omega-titanium, under +3.6% shear between [11-20] and [1-100] by OFR2 -> computed band gap 0.00 eV [experimental value: unstrained Ti (P63/mmc): band gap = 0 eV (a metal, no gap)]
C6H12N3OP [R3m, No. 160], external pressure of 8 GPa by rVV10 -> electron effective mass 0.93 m_e
AlBIn2N4 [Pm, No. 6] by DFT (LDA) -> electron effective mass 0.21 m_e
AlAsGa3Sb3 [P3m1, No. 156] by DFT (r2SCAN) -> density of states within about 0.2 eV of the Fermi level 0.025 states/eV per atom
corundum-type Mg4O9Ta2, ε_biax = +2% in the (11-20) plane, all other strains zero by SevenNet-l3i5 (machine-learned potential) -> energy relative to the unstrained cell 8.892 meV/atom, mean in-plane stress, positive in tension 6.150 GPa
O8Si3Ti [Cmmm, No. 65] by DFT (r2SCAN) -> computed smallest direct gap 2.224 eV
zirconium trisulfide (ZrS3) [Cmcm, No. 63] by rev-vdW-DF2 -> volume 21.1 Å³/atom
C2GaTi3 MAX phase by DFT (r2SCAN) -> formation energy -0.97 eV/atom
LiSmS2 [Fd-3m] by MACE-MPA-0 (machine-learned potential) -> bulk modulus 42 GPa
Cl8Mn3Na2 [R-3m, No. 166], ferromagnetic alignment by PBEsol+SOC -> largest spin moment on one atom 4.427 μB, largest orbital moment on one atom, in size 0.003 μB
CoNi6Pt [Pmm2, No. 25] by MACE-MPA-0 (machine-learned potential) -> shear modulus (Hill average) 85.38 GPa, Young's modulus (Hill average) 225.9 GPa, Poisson's ratio (Hill average) 0.323, longitudinal speed of sound in a polycrystal 5.491 km/s, transverse speed of sound in a polycrystal 2.806 km/s, elastic Debye temperature 413.4 K
rock-salt strontium oxide by optB88-vdW -> bulk modulus 98 GPa [experimental value: bulk modulus = 89.26 GPa (rock salt, single crystal, 298 K, isothermal, ultrasonic pulse)]
Co2NbRu2Ti [Imm2, No. 44], (010) biaxial strain, ε = +2.25% by MACE-MPA-0 (machine-learned potential) -> volume 14.4 Å³/atom
ErGa5Ni [P4/mmm, No. 123] by DFT-PBEsol -> density of states within about 0.2 eV of the Fermi level 1.337 states/eV per atom, spin polarisation near the Fermi level -77.60 %, largest spin moment on one atom 2.461 μB
HfPt2S10Ta2 [C2/m, No. 12] by r2SCAN+D3(BJ) -> shortest distance from Pt to its first shell of neighbours 2.372 Å, longest distance from Pt to its first shell of neighbours 2.412 Å
C6H9N3S2 [P21], at 1 GPa by DFT (LDA) -> computed band gap 1.75 eV
LaPdPtScZn4 [Amm2, No. 38] by hybrid DFT (HSE06) (remark: doubtful: it relaxed to a cell whose proportions differ from the given one's by over 8%) -> computed band gap 0.00 eV
NiRu4 [Immm, No. 71] by PET-OMat-S (machine-learned potential) -> formation energy 0.12 eV/atom
A15 V3Pt [Pm-3n], at 6 GPa by vdW-DF-cx -> density of states within about 0.2 eV of the Fermi level 1.420 states/eV per atom
C32H22Br2O2 [P-1, No. 2], external pressure of 2 GPa by SCAN -> computed smallest direct gap 2.754 eV
C8H4Cl2N2 [C2/c, No. 15], external pressure of 8 GPa by r2SCAN+D3(BJ) -> computed band gap 1.96 eV
AuSr2Zn [P21/m, No. 11] by DFT-PBEsol -> formation energy -0.47 eV/atom
BaTaP2 [R-3m] by hybrid DFT (HSE06) -> density of states within about 0.2 eV of the Fermi level 0.469 states/eV per atom, mean Fermi velocity 5.146 10⁵ m/s, shear modulus (Hill average) 54.86 GPa, Young's modulus (Hill average) 137.4 GPa, elastic constant C11 150.1 GPa, elastic constant C12 47.52 GPa
CrPPt5 [P4/mmm, No. 123] by DFT (LDA) -> volume 14.5 Å³/atom